{"formula": "ZnCdHg10Te12", "sg": "P1", "xc": "PBEsol", "mean bond length at the Zn site for 4-fold coordination [Å]": 2.690}
{"formula": "(11-20)-oriented In2AsSb surface", "sg": "P3m1", "case": "4.4 Å film", "xc": "PBE+D3(BJ)", "IP [eV]": 5.15}
{"formula": "Sc4Se3Te3", "case": "neutral antisite selenium on the tellurium sublattice (SeTe) (3-fold site) in a sheet, 20-atom cell", "xc": "PBE", "IP [eV]": 5.64}
{"formula": "SrCaTi2O6", "sg": "I-42m", "xc": "PBEsol", "remark": "doubtful: the cell and its end members may not have kept one structure", "mixing energy relative to SrTiO3 and CaTiO3 in the I4/mcm structure [meV/atom]": 6.021}
{"formula": "WMo2", "sg": "Fmmm", "case": "(001) surface, 6.7 Å film", "xc": "optB88-vdW", "E_vac − EF [eV]": 4.91}
{"formula": "GaLuO3", "sg": "Cm", "xc": "r2SCAN", "theoretical VBM–CBM gap [eV]": 2.34}
{"formula": "Cu", "case": "(0001) slab, about 10 Å thick", "xc": "r2SCAN", "near-Fermi-level density of states (DOS, window half-width ≈ 0.2 eV) [states/eV per atom]": 0.337}
{"formula": "Sn2SiGeO8", "sg": "Immm", "case": "phosphorus on the oxygen site (PO) (next to 1 Ge, 1 Si and 1 Sn), 1 in 16", "xc": "LDA", "net magnetic moment of the simulation cell (spin only) [μ_B]": 0.926, "max. atomic spin moment ms [μ_B]": 0.302}
{"formula": "(110)-oriented chalcopyrite MgGeAs2 surface", "case": "10.6 Å film", "xc": "r2SCAN", "EA [eV]": 4.33}
{"formula": "ilmenite-type LiTaO3", "case": "neutral lithium-site vacancy (VLi), 40-atom cell, from the pure elements", "xc": "PET-OMat-S (machine-learned potential)", "defect formation energy [eV]": 4.24}
{"formula": "NbWGe2Si2", "sg": "Cm", "case": "(010) surface, 9.8 Å film", "xc": "r²SCAN+rVV10", "E_vac − EF [eV]": 4.67}
{"formula": "(110)-oriented SrHg surface", "sg": "Pm-3m", "case": "5.7 Å film", "xc": "PBE", "average nearest-neighbor distance [Å]": 3.320, "film thickness (nucleus to nucleus) [Å]": 2.880, "shortest interatomic contact [Å]": 3.320}
{"formula": "AgZn3", "sg": "P-6m2", "xc": "PBE", "theoretical VBM–CBM gap [eV]": 0.00, "lab value": "Ag0.25Zn0.75 (alloy, P63/mmc): band gap = 0 eV (a metal, no gap)"}
{"formula": "BiSb3Se4Te2", "sg": "Pm", "xc": "r2SCAN", "CBM effective mass [m_e]": 0.12}
{"formula": "wurtzite BP", "sg": "P63mc", "case": "(10-10) surface, 11.0 Å film", "xc": "PBEsol", "IP [eV]": 5.00}
{"formula": "WTiMo2Te8", "sg": "Pmm2", "case": "neutral Te vacancy (next to 1 Mo and 2 Ti), 24-atom cell, from the pure elements", "xc": "PET-OMAD-S (machine-learned potential)", "remark": "doubtful: it includes the strain energy of another functional's geometry", "defect formation energy [eV]": 2.23}
{"formula": "CdZnS2", "sg": "P-4m2", "case": "neutral antisite cadmium on the zinc sublattice (CdZn), 32-atom cell", "xc": "PBEsol", "mean radial shift ⟨Δr⟩ of the defect's first neighbours (negative if inward) [Å]": 0.166, "maximum atomic displacement in the host lattice [Å]": 0.166}
{"formula": "CaF2", "sg": "Fm-3m", "case": "La substituting for Ca, 1 in 8", "xc": "revPBE", "remark": "doubtful", "net magnetic moment of the simulation cell (spin only) [μ_B]": 0.926, "max. atomic spin moment ms [μ_B]": 0.267}
{"formula": "(11-20)-oriented hexagonal TiB2 surface", "case": "7.5 Å film", "xc": "PET-OMAD-S (machine-learned potential)", "surface energy γ [J m-2]": 4.04}
{"formula": "YPtGa3", "sg": "I-4m2", "case": "neutral gallium-site vacancy (VGa) (4-fold site), 25-atom cell, from the pure elements", "xc": "LDA", "remark": "doubtful: it includes the strain energy of another functional's geometry", "defect formation energy [eV]": 0.83}
{"formula": "(001)-oriented B11 ZrAg surface", "sg": "P4/nmm", "case": "6.5 Å film", "xc": "LDA", "E_vac − EF [eV]": 4.17}
{"formula": "CsCl-type SiRu", "sg": "Pm-3m", "xc": "PBEsol", "theoretical VBM–CBM gap [eV]": 0.00, "lab value": "SiRu (P213): band gap = 0.31 eV (activated resistivity)"}
{"formula": "Ba5Al5Pb", "sg": "P-6m2", "case": "neutral barium-site vacancy (VBa) (14-fold site), 33-atom cell", "xc": "MS2", "near-Fermi-level density of states (DOS, window half-width ≈ 0.4 eV) [states/eV per atom]": 0.498}
{"formula": "Cs2SnBr2I4", "sg": "Imm2", "xc": "PBE", "a-axis lattice constant [Å]": 8.416, "b lattice parameter [Å]": 11.80, "lattice parameter c [Å]": 8.343, "crystallographic density Dx [g cm⁻³]": 4.216, "average nearest-neighbor distance [Å]": 3.101, "shortest interatomic contact [Å]": 2.671}